Calculated properties

According to PBEsol, Pd1 Se1 (space group P4$_2$/m) (-2% [100] uniaxial strain) has a lattice constant c of 6.955 Å, a density of 7.920 g/cm³, a mean distance to the nearest neighbour of 2.432 Å, a shortest distance from Pd to its first shell of neighbours of 2.424 Å, a longest distance from Pd to its first shell of neighbours of 2.458 Å and a mean transverse strain of 0.791 %. When unstrained Pd1 Se1 (B34, PdS type, P42/m) is measured, c = 6.918 Å. When unstrained Pd1 Se1 (P42/m) is measured, the density is 7.8 g/cm³.
According to GW (G0W0@PBE), B1 AlN has a calculated band gap of 6.04 eV. As measured, AlN (adamantine, P63mc) has a band gap of 6.2 eV (300 K).
According to PBEsol, N1 Ti1 (-3.6% [111] uniaxial strain) has a volume of 9.2 Å³ per atom. Measurements on unstrained N1 Ti1 (Fm-3m) find a volume of 9.51 Å³/atom (diffraction).
According to PET-OMat-S (machine-learned potential), PbHfNSb (space group P3m1) has a formation energy of -0.52 eV per atom.